We ran HSE06+D3(BJ)-ATM on SnGe2N4 in P21/m and found that its calculated band gap Eg is 2.59 eV.
When a neutral Hg vacancy (site 3 of 3) in HgS in P63mc (36-atom cell) is calculated with GGA-PBE (remark: doubtful), the net spin magnetic moment per cell is 0.491 Bohr magnetons and the maximum local spin moment is 0.039 Bohr magnetons.
When a Cd-for-Ga substitution (CdGa) (site 4 of 4) in ordered GaSe0.75S0.25 in P3m1 (1 of 16 replaced) is calculated with PBE+D3 (remark: doubtful), the calculated largest gap near EF is 0.608 eV.
When a Ba-for-Cs substitution (BaCs) in NaCl-type CsCl (1 of 16 replaced) is calculated with SevenNet-0 (machine-learned potential), the substitution energy E_sub is -1.87 eV.
When YNbO4 in P21 is calculated with HSE06@PBE, the calculated band gap Eg is 4.56 eV. Measurements on YNbO4 (monoclinic fergusonite, C2/c) find a band gap of 4.55 eV (powder, UV-vis diffuse reflectance).
We ran PBEsol+U+D3 on AgCu3O2(0001) in R-3m (6.1 Å thick layer) and found that its surface energy γ is 0.93 J/m2.
We ran GGA-PBEsol on CdGePAs in R3m and found that its mean atomic volume is 24.2 Å³ per atom.
We ran SevenNet-0 (machine-learned potential) on Zr2CO in R-3m and found that its mean atomic volume is 12.7 Å³ per atom.